First-principles data

crystal  space group  system  measured  method  V/N [Å3/atom]
niobium arsenide  I4_1md  +1% (110) biaxial strain  unstrained NbAs (I41md): volume 17.39 Å³/atom (diffraction)  CHGNet 0.3.0 (machine-learned potential)  18
Ba2AuO4  I4/mmm  -  -  DFT-PBEsol  16
SiC2O4  C2/c  -  -  r²SCAN+rVV10  13
Sn3GeSi  R3m  -  -  DFT-PBEsol  29
Ir2In2B  Immm  -  -  DFT-HSE06  16
Ba4Zn2Sb3P  Cm  -  -  DFT-r2SCAN  34
TiOs2Pb  Fm-3m  -  -  rSCAN  16
kesterite silver zinc tin sulfide  -  at a pressure of 4 GPa  -  LC-ωPBE  21
La2AlCd  Cmmm  -  -  DFT-PBEsol  27
TiAu2Al  P6_3/mmc  -  -  HSEsol  17
TiNb3  Immm  -  -  OFR2  17
SrCaNi2Zn  Imm2  -  -  MS-PBEl  21
Sn4GeSe6  C2/m  -  -  GAM  32
MnAg3S4  I-42m  -  -  TM  21
SrPb3S4  R-3m  uniaxial strain ε = -0.5% along [1-100]  -  mBEEF  27
In3PS3  Cm  -  -  DFT-r2SCAN  27
Na3Ag3Sb2  R-3m  -  -  PET-OMat-S (machine-learned potential)  26
LaCuO2  P63/mmc  -  LaCuO2 (R-3m): volume 18.10 Å³/atom (diffraction)  DFT-r2SCAN  18
LaHf2CoIr  Cmcm  -  -  DFT-PBEsol  21
Ti2Cu2C  R-3m  -  -  DFT-r2SCAN  13
K2HgSnSe4  I-42m  +3% (001) biaxial strain  unstrained K2HgSnSe4 (I-42m): volume 28.27 Å³/atom (diffraction)  r²SCANh  31
Pb2Cd2S3Te  Cm  uniaxial strain ε = +0.8% along [010]  -  DFT-r2SCAN  26
HgZnSn2Bi4  I-4  -  -  DFT-PBEsol  36
tetragonal copper nitroprusside (FeCuC5N6O)  -  -2.4% (001) biaxial strain  -  DFT-r2SCAN  19